Computed values

| Crystal | Symmetry | Case | Theory | Remark | Result | experiment |
|---|---|---|---|---|---|---|
| Cd₃S₂Se | P3m1 | biaxially strained by -1.5% in the (0001) plane | DFT-PBE | - | average volume per atom 26.6 Å^3/atom | - |
| spinel CdRh₂O₄ | - | - | DFT-r2SCAN | - | extraordinary minus ordinary refractive index 0.000 | - |
| Ta₂WMoSe₈ | P3m1 | - | PBE+D3(BJ) | - | lattice parameter along the a axis 3.351 angstrom; c-axis lattice parameter 25.35 angstrom; ρ_calc 8.578 g/cm³; mean nearest-neighbor separation 2.562 angstrom | - |
| wurtzite BP | - | - | DFT-r2SCAN | without LO-TO splitting | maximum zone-center phonon frequency (no LO-TO splitting) 815 cm-1 | BP (zinc blende, F-43m): highest zone-centre phonon 794 cm⁻¹ (300 K, Raman scattering) |
| WVS₄ | P-6m2 | - | PBE+D3(BJ) | - | lattice parameter along the a axis 3.147 angstrom; c-axis lattice parameter 11.86 angstrom; ρ_calc 5.926 g/cm³; mean nearest-neighbor separation 2.374 angstrom; min. S–1NN distance 2.343 angstrom; longest center-to-vertex distance in the S coordination polyhedron 2.405 angstrom | - |
| IrCo₂ | P-3m1 | uniaxial strain ε = -1.2% along [0001] | MACE-MPA-0 (machine-learned potential) | not the ground state | ΔE vs. the undeformed cell 2.229 meV/atom; σ (uniaxial, tension positive) -4.808 GPa | - |
| MgPbSn | Fmmm | - | DFT-PBEsol | - | formation enthalpy -0.04 eV atom⁻¹ | - |
| CuGaCr₂Se₆ | R3 | uniaxially strained by +1% along [0001], zero transverse strain | MACE-MPA-0 (machine-learned potential) | - | ΔE vs. the undeformed cell 1.784 meV/atom; σ (uniaxial, tension positive) -0.749 GPa | - |
| cubic SrF₂ | - | biaxially strained by -2.25% in the (001) plane | GW (G0W0@PBE) | - | calculated band gap 10.30 eV | - |
| WO₃ | Pm-3m | biaxially strained by +0.75% in the (110) plane | DFT-PBE | - | ΔE vs. the undeformed cell 2.109 meV/atom; average of the two in-plane principal stresses (tension taken as positive) 3.130 GPa | - |
| TaWC2 | Pmm2 | - | DFT-PBEsol | - | density of states N(E) averaged over approximately EF ± 0.2 eV 0.617 states/eV per atom; average band velocity magnitude at EF 3.669 10⁵ m/s | - |
| HfMoTi2O8 | Cmm2 | - | SevenNet-0 (machine-learned potential) | - | average volume per atom 11.6 Å^3/atom | - |
| GaAlN₂ | Pmn2₁ | - | DFT-r2SCAN | - | average volume per atom 10.9 Å^3/atom | - |
| Ge7Si | P3m1 | -2.25% uniaxial strain along [11-20] | DFT (LDA) | doubtful: differences from other cells or methods may come from unequal k-meshes, smearings or other settings; without LO-TO splitting | maximum zone-center phonon frequency (no LO-TO splitting) 402 cm-1 | - |
| NiSnNb2O8 | C2/m | +1% biaxial strain in the (001) plane | DFT-PBE | - | net spin moment 0.17 Bohr magnetons per atom | - |
| h-BN | P6₃/mmc | [11-20]–[1-100] shear strain: +1.12% | DFT-PBE | - | calculated band gap 3.47 eV | unstrained BN (hexagonal, P63/mmc): band gap 6.4 eV (approximate) |